Co1 Fe8 Rh6 Ru1 in Pm-3m, double counting: fixed, bands: r2scan, kelvin: 600 by r2SCAN+DMFT at 600 K with a fixed double counting, paramagnetic => DMFT gap in the paramagnetic phase 0.0 eV, largest long-lived local moment along one axis in paramagnetic DMFT 2.70 μB, largest equal-time local moment along one axis in DMFT 2.90 μB
Cr1 Se1 in I4/mmm by HSE06 hybrid DFT => average volume per atom 25.4 Å3/atom [experiment: Cr1 Se1 (P63/mmc): volume = 17.69 Å³/atom (diffraction)]
Cu1 P1 Sn1 in P63mc by r2SCAN+rVV10 => E_form 0.09 eV/atom
B4 Ti1 W2 in Immm by r2SCAN meta-GGA => average volume per atom 9.5 Å3/atom
N1 Sc3 in C2/m by r2SCAN meta-GGA => E_form -1.00 eV/atom
AlAsO4 in P3121 by diffusion Monte Carlo on cohesion (with LDA's fixed nodes, against r2SCAN) => DMC correction to E_coh 0.05 eV/atom
Cr1 Ge1 Tm1 in Pnma by r2SCAN meta-GGA => volumetric mass density 8.33 g cm⁻³, energy relative to the most stable decomposition products -2 meV/atom, DOS at the Fermi level 0.34 per eV per atom
N4 Ti3 V1 in Pm-3m, double counting: fixed, bands: r2scan, kelvin: 600 by r2SCAN+DMFT at 600 K with a fixed double counting, paramagnetic => DMFT gap in the paramagnetic phase 0.0 eV, largest long-lived local moment along one axis in paramagnetic DMFT 1.10 μB, largest equal-time local moment along one axis in DMFT 2.01 μB
Ge3 La3 Sc1 in Cmce by r2SCAN meta-GGA => volumetric mass density 5.95 g cm⁻³, energy relative to the most stable decomposition products 62 meV/atom, cohesive energy (E_coh) 4.83 eV/atom, DOS at the Fermi level 0.37 per eV per atom
HgNi3O4 in Pmmm by r2SCAN+U => average volume per atom 10.6 Å3/atom
Au1 Cs1 in P-43n by r2SCAN meta-GGA => volumetric mass density 6.78 g cm⁻³, energy relative to the most stable decomposition products 23 meV/atom, cohesive energy (E_coh) 2.39 eV/atom [experiment: Au1 Cs1 (CsCl type, Pm-3m): density = 7.065 g/cm³]
As2 Ge1 Sr5 in Pnma by HSE06 hybrid DFT => E_form -0.97 eV/atom
S1 Se1 Zr1 in P21/m, start: r²SCAN by G₀W₀@r2SCAN => smallest direct energy gap from single-shot GW with r²SCAN orbitals and eigenvalues 1.75 eV, energy of the minimum direct gap above Eg in r²SCAN-based G₀W₀ 0.20 eV
ZnGeSiO5 in P1 by r2SCAN meta-GGA => calculated Eg 2.39 eV
Zn2In2S5 in P3m1 by r2SCAN+rVV10 => net spin moment 0.00 Bohr magnetons per atom
Ag1 F1 N1 Na1 O3 in P212121 by r2SCAN meta-GGA => net spin moment 0.00 Bohr magnetons per atom
Fe5Co4Ge in R-3m by r2SCAN meta-GGA => volumetric mass density 8.52 g cm⁻³, energy relative to the most stable decomposition products 8 meV/atom, cohesive energy (E_coh) 4.79 eV/atom, DOS at the Fermi level 0.24 per eV per atom
Co5 Ga1 Ir2 in Cmmm by r2SCAN meta-GGA => E_form -0.04 eV/atom
Ag5 Hg1 Ti1 in P4mm by r2SCAN meta-GGA => volumetric mass density 10.57 g cm⁻³, energy relative to the most stable decomposition products 8 meV/atom, cohesive energy (E_coh) 2.81 eV/atom, DOS at the Fermi level 0.38 per eV per atom
Re2BrCl7 in P2/c by HSE06 hybrid DFT => calculated smallest valence-to-conduction band separation at the same k-point 2.38 eV
Cd3 Ir1 O6 in Ia-3 by HSE06 hybrid DFT => maximum local magnetic moment 1.21 μB, saturation magnetic polarisation Js 0.00 T, energy advantage of parallel spin alignment over the best alternative arrangement -57 meV per magnetic atom
Al1 Cu3 Ga4 N4 V12(01-1) slab in P1 by r2SCAN meta-GGA => specific surface energy 2.46 J m⁻²
As1 Pt1 Sc1 in F-43m by r2SCAN+rVV10 (remark: with spin-orbit coupling) => energy relative to the most stable decomposition products 41 meV/atom
Ge1 Ni3 S5 in P-3m1 by r2SCAN+rVV10 => calculated smallest valence-to-conduction band separation at the same k-point 0.24 eV
C1 O4 Si1(101) slab in I-4 by r2SCAN meta-GGA => specific surface energy 1.05 J m⁻²
La1 N2 Sc1 in C2/m by r2SCAN meta-GGA => calculated Eg 0.75 eV
PbMg2O4 in Imma by AMSET (on r2SCAN's bands) => electron mobility in the cell 199.2 cm²/(V s), hole drift mobility in the PV cell 4.4 cm²/(V s)
Mn1 S2(100) slab in Fd-3m by r2SCAN+rVV10 => workfunction 5.84 eV
Nb2 Te5 in P-3m1 by r2SCAN+rVV10 => E_form -0.35 eV/atom
WNi3P4 in P-6m2 by r2SCAN+rVV10 => volumetric mass density 7.82 g cm⁻³, cohesive energy (E_coh) 5.09 eV/atom, DOS at the Fermi level 0.367 per eV per atom
Br1 F1 Gd1(10-13) slab in P63mc by r2SCAN+rVV10 (remark: may be polar) => specific surface energy 0.41 J m⁻²
Mn1 Nb1 Sb1 in F-43m by r2SCAN meta-GGA => modulus of elasticity in shear 70 GPa, E 174 GPa